We ran PBE on the (11-20) facet of BaMg2P2 (P-3m1) (6.6 Å thick film) and found that its computed band gap is 0.79 eV.
When La3BiAl4O12 (Im-3m) is calculated with LDA, the computed band gap is 3.64 eV.
When SnGeO4 (Cmmm) is calculated with HSE06+D3(BJ), the computed band gap is 2.84 eV.
We ran HSE06 on a sheet of orthorhombic GeSe (1-layer) and found that its computed band gap is 1.60 eV. Experiment gives GeSe (Pnma) a band gap of 1.26 eV (nanostructure, 4 layers, diffuse reflectance).
When ordered InP0.5Sb0.5 (P3m1) is calculated with HSE06, the computed band gap is 0.00 eV.
We ran PBE+D3(BJ) on the (110) surface of LiCuH2 (I-42d) (4.5 Å film) and found that its computed band gap is 1.66 eV.
When a sheet of BN is calculated with HSE06, the computed band gap is 5.62 eV.
We ran WC on the (110) facet of thortveitite (Sc2Si2O7) (C2/m) (10.1 Å thick film) and found that its computed band gap is 4.17 eV.
When Mo3Sn (P63/mmc) is calculated with PBE, the computed band gap is 0.00 eV.
When the (100) facet of ordered Ge0.2Si0.8 (C2/m) (11.3 Å slab, dangling bonds saturated with H) is calculated with LDA, the computed band gap is 1.05 eV. Measurements on Ge0.2Si0.8 (alloy, amorphous) find an optical gap of 1.62 eV (film, hydrogenated (a-Si1-xGex:H), glow discharge).
We ran HSE06@PBE on the (11-20) surface of In3AlP4 (P3m1) (6.1 Å film) and found that its computed band gap is 1.87 eV. Measurements on In3AlP4 (alloy, P63mc) find a band gap of 2.05 eV (nanostructure, 300 K, cathodoluminescence).
We ran PW91 on the (100) surface of Ti2NiSn (Ama2) (4.6 Å film) and found that its computed band gap is 0.00 eV.
When the (11-20) facet of B2NP (R3m) (7.3 Å thick film) is calculated with HSEsol, the computed band gap is 1.06 eV.
When ThHfPd6 (P6_3/mmc) is calculated with optB88-vdW, the computed band gap is 0.00 eV.
When Mo2WC3 (R32) is calculated with PBEsol, the computed band gap is 0.00 eV.
We ran r²SCAN+D4 on a sheet of Sb2SeTe2 (R-3m) (2L) and found that its computed band gap is 0.58 eV. Measurements on bulk Sb2SeTe2 (alloy, R-3m) find a band gap of 0.38 eV (4.2 K, infrared transmission).